First-principles data

SOGGA11 run on TeO₃ (tellurium(VI) oxide) (Pnma, #62) finished: average volume per atom = 12.6 Å³/atom; vs observed: TeO3 (R-3c): volume 11.35 Å³/atom (diffraction)
HSE06 hybrid DFT run on Al₅P₂As₂Bi (R3m, #160) finished: average volume per atom = 23.5 Å³/atom
HISS+SOC run on Ba₂CuNiGe₆ (Amm2, #38) finished: average volume per atom = 20.5 Å³/atom
r2SCAN meta-GGA run on Pt2RhCu5 (I4/mmm) finished: average volume per atom = 12.8 Å³/atom
r2SCAN meta-GGA run on TaRu₃Ge₂ (P4/mmm, #123), +1.6% uniaxial strain along [001] finished: average volume per atom = 14.3 Å³/atom
r2SCAN+rVV10 run on Pd₂InAl₂ (C2/m, #12) finished: average volume per atom = 17.3 Å³/atom
MACE-MPA-0 (machine-learned potential) run on ScInO2 (P63/mmc) finished: average volume per atom = 14.8 Å³/atom
SevenNet-0 (machine-learned potential) run on InGaAlN3 (Cm), -0.8% biaxial strain in the (010) plane finished: average volume per atom = 12.5 Å³/atom
vdW-DF run on NbMn (Pm-3m, #221) finished: average volume per atom = 14.9 Å³/atom
MACE-MPA-0 (machine-learned potential) run on PdCu7 (Fm-3m) finished: average volume per atom = 12.5 Å³/atom
r2SCAN+D3(BJ) run on Zr₆MoW₃ (Amm2, #38) finished: average volume per atom = 19.4 Å³/atom
GGA-PBEsol run on YLaAl₄ (F-43m, #216) finished: average volume per atom = 20.9 Å³/atom
DFT-LDA run on In3Al2P2Bi3 (R3m) finished: average volume per atom = 29.7 Å³/atom
GGA-PBEsol run on Sn₂Ge₄SiC (Fmm2, #42), +1.6% uniaxial strain along [001] finished: average volume per atom = 21.9 Å³/atom
HSE06 hybrid DFT run on AlW₂Mo₅ (I4/mmm, #139) finished: average volume per atom = 15.4 Å³/atom
r2SCAN+SOC run on MgCd₂PClI₂ (Pm, #6) finished: average volume per atom = 33.6 Å³/atom
AM05 run on HAlO₂ (R3m, #160) finished: average volume per atom = 7.8 Å³/atom; vs observed: HAlO2 (Pnma): volume 7.37 Å³/atom (diffraction)
HSE06 hybrid DFT run on C49 zirconium disilicide finished: average volume per atom = 16.5 Å³/atom; vs observed: volume 16.71 Å³/atom (diffraction)
optB88-vdW run on Ti3Mo2 (R-3m), +1% biaxial strain in the (0001) plane finished: average volume per atom = 16.3 Å³/atom
SG4 run on PtPbAsO₆ (P312, #149) finished: average volume per atom = 12.7 Å³/atom
r2SCAN meta-GGA run on AlTe (aluminium monotelluride) (Fm-3m, #225), -1.5% uniaxial strain along [001] finished: average volume per atom = 24.7 Å³/atom
PET-OMat-S (machine-learned potential) run on HfZr₅Al₃N₃ (Cm, #8) finished: average volume per atom = 16.4 Å³/atom
PBEsol+D3(BJ) run on Mg₂HgZn₅Se₈ (P3m1, #156) finished: average volume per atom = 23.9 Å³/atom
GGA-PBEsol run on B₂NP (P-4m2, #115), +1% biaxial strain in the (001) plane finished: average volume per atom = 8.7 Å³/atom
r2SCAN meta-GGA run on GeSi₂ (P3m1, #156), +1.2% uniaxial strain along [0001] finished: average volume per atom = 21.1 Å³/atom
r2SCAN meta-GGA run on NaLaVO₄ (P4/nmm, #129) (remark: not the ground state) finished: average volume per atom = 12.8 Å³/atom
vdW-DF-cx run on BaCu₃ (R-3m, #166) finished: average volume per atom = 20.8 Å³/atom
vdW-DF-cx run on Sn₂Se₃ (tin sesquiselenide) (C2/m, #12) finished: average volume per atom = 25.4 Å³/atom
HSE06 hybrid DFT run on MgCd3S4 (R3m) finished: average volume per atom = 24.8 Å³/atom
SCAN+rVV10 run on ZnGa₂SnN₄ (I-42m, #121) finished: average volume per atom = 12.3 Å³/atom
GGA-PBEsol run on ZrTi₅Zn₂In₄ (I4mm, #107) finished: average volume per atom = 17.7 Å³/atom
r2SCAN+SOC run on ZrHfNbN3 (P3m1), -0.75% biaxial strain in the (0001) plane finished: average volume per atom = 11.4 Å³/atom